compound; space group; case; functional; remark; result; experiment
SrPb2Ti3O9; Pm, No. 6; neutral lead vacancy (site 1 of 2), supercell of 30 atoms; evGW0@r²SCAN; doubtful; computed widest DOS gap near the Fermi level EF 2.033 eV; -
O1-NiO2; P-3m1; Si substituting for O, 1 in 18; r²SCAN50; -; "computed widest DOS gap near the Fermi level EF 4.982 eV; computed electronic gap between occupied and empty levels 4.982 eV"; -
ordered InSe0.5S0.5; -; neutral indium vacancy (next to 1 In, 2 S and 1 Se) in a sheet, supercell of 32 atoms; HISS; -; "computed widest DOS gap near the Fermi level EF 2.335 eV; total magnetization of the cell 1 Bohr magnetons; maximum local spin moment 0.333 Bohr magnetons"; -
CsBeCl3; C2/m, No. 12; substitutional iodine impurity at the chlorine site (3-fold site), 1 out of 18; DFT-HSE06; -; "computed widest DOS gap near the Fermi level EF 5.984 eV; computed electronic gap between occupied and empty levels 5.984 eV"; -
BaMnZnF6; P312, No. 149; neutral interstitial xenon atom, supercell of 27 atoms; GW (G0W0@r²SCAN); -; "computed widest DOS gap near the Fermi level EF 6.018 eV; computed electronic gap between occupied and empty levels 6.018 eV"; -
KTaN2; I-42d, No. 122; -; DFT-r2SCAN; -; "computed widest DOS gap near the Fermi level EF 3.070 eV; computed electronic gap between occupied and empty levels 3.070 eV"; KTaN2 (Pbca): band gap = 2.5 eV (powder, diffuse reflectance)
Cd2Ge2P3As; C2; Si substituting for As, 1 in 4; DFT-HSE06; -; "computed widest DOS gap near the Fermi level EF 0.753 eV; computed electronic gap between occupied and empty levels 0.389 eV; total magnetization of the cell 0.999 Bohr magnetons; maximum local spin moment 0.189 Bohr magnetons"; -
ordered In0.4Al0.6As0.8Sb0.2; I-4m2, No. 119; neutral arsenic vacancy (site 1 of 2), supercell of 30 atoms; r²SCAN+D3(BJ)-ATM; -; "computed widest DOS gap near the Fermi level EF 0.769 eV; computed electronic gap between occupied and empty levels 0.000 eV"; -
MgPb2SnS4; P-1, No. 2; -; rev-vdW-DF2; -; "computed widest DOS gap near the Fermi level EF 0.443 eV; computed electronic gap between occupied and empty levels 0.443 eV"; -
GaB5P6; P1; -; DFT-HSE06; -; "computed widest DOS gap near the Fermi level EF 0.801 eV; computed electronic gap between occupied and empty levels 0.801 eV"; -
Sc5Ga2N7; C2/m, No. 12; neutral nitrogen vacancy (site 4 of 4), supercell of 42 atoms; DFT-HSE06; -; "computed widest DOS gap near the Fermi level EF 0.893 eV; computed electronic gap between occupied and empty levels 0.000 eV"; -
Li2HfBr6; P-31m; neutral F interstitial, 27-atom cell; r²SCAN+D3(BJ); -; "computed widest DOS gap near the Fermi level EF 2.494 eV; computed electronic gap between occupied and empty levels 0.875 eV"; -